{"compound": "AlGaIn2Sb4", "space_group": "Pm", "method": "DFT-PBEsol", "remark": "without LO-TO splitting", "highest-frequency Γ mode without LO–TO splitting [1/cm]": 310}
{"compound": "NbSSe", "system": "free-standing 2D crystal, in the MoSSe lattice", "method": "DFT-PBEsol", "remark": "without LO-TO splitting", "highest-frequency Γ mode without LO–TO splitting [1/cm]": 402}
{"compound": "Ga2CS", "space_group": "P3m1", "system": "(0001) biaxial strain, ε = +1%", "method": "DFT-PBE", "remark": "without LO-TO splitting", "highest-frequency Γ mode without LO–TO splitting [1/cm]": 616}
{"compound": "ZrS2", "system": "free-standing 2D crystal, +1% in-plane biaxial strain", "method": "DFT-PBE", "remark": "without LO-TO splitting", "highest-frequency Γ mode without LO–TO splitting [1/cm]": 326}
{"compound": "HfSe3", "system": "free-standing 2D crystal, in the HfTe3 lattice", "method": "DFT-PBEsol", "remark": "without LO-TO splitting", "highest-frequency Γ mode without LO–TO splitting [1/cm]": 290}
{"compound": "InNi2Sb", "space_group": "Immm", "system": "pressure: 8 GPa", "method": "PET-OMat-S (machine-learned potential)", "remark": "without LO-TO splitting", "highest-frequency Γ mode without LO–TO splitting [1/cm]": 165}
{"compound": "tetragonal BaTiO3", "space_group": "P4mm", "system": "-1.5% biaxial strain in the (001) plane", "method": "DFT-PBEsol", "remark": "without LO-TO splitting", "highest-frequency Γ mode without LO–TO splitting [1/cm]": 543, "experimental value": "unstrained BaTiO3 (P4mm): highest zone-centre phonon = 519 cm⁻¹ (polycrystal, Raman)"}
{"compound": "ScCuSTe", "space_group": "Pmm2", "method": "PET-OMat-S (machine-learned potential)", "remark": "without LO-TO splitting", "highest-frequency Γ mode without LO–TO splitting [1/cm]": 377}
{"compound": "ordered Sn0.125Si0.875", "space_group": "P-43m", "method": "DFT-PBE", "remark": "without LO-TO splitting", "highest-frequency Γ mode without LO–TO splitting [1/cm]": 470}
{"compound": "Nb4TaHfN6", "space_group": "P3m1", "method": "PET-OMat-S (machine-learned potential)", "remark": "without LO-TO splitting", "highest-frequency Γ mode without LO–TO splitting [1/cm]": 560}
{"compound": "Cd4Te3Se", "space_group": "P-43m", "method": "PBE+D3(BJ)", "remark": "without LO-TO splitting", "highest-frequency Γ mode without LO–TO splitting [1/cm]": 168}
{"compound": "CoRu2Mo", "space_group": "P4/mmm", "method": "DFT-PBE", "remark": "without LO-TO splitting", "highest-frequency Γ mode without LO–TO splitting [1/cm]": 193}
{"compound": "NbSe2", "system": "free-standing 2D crystal, +0.75% in-plane biaxial strain", "method": "MACE-MPA-0 (machine-learned potential)", "remark": "without LO-TO splitting", "highest-frequency Γ mode without LO–TO splitting [1/cm]": 288}
{"compound": "beta-tin Ge", "space_group": "I41/amd", "method": "DFT-r2SCAN", "remark": "without LO-TO splitting", "highest-frequency Γ mode without LO–TO splitting [1/cm]": 167, "experimental value": "Ge (diamond, Fd-3m): highest zone-centre phonon = 300.7 cm⁻¹ (single crystal, 298 K, Raman scattering)"}
{"compound": "Zn5Mg2O7", "space_group": "Cm", "method": "rigid-ion Morse (force field)", "remark": "without LO-TO splitting", "highest-frequency Γ mode without LO–TO splitting [1/cm]": 662}
{"compound": "In3Ga2N4As", "space_group": "Imm2", "method": "MACE-MPA-0 (machine-learned potential)", "remark": "without LO-TO splitting", "highest-frequency Γ mode without LO–TO splitting [1/cm]": 556}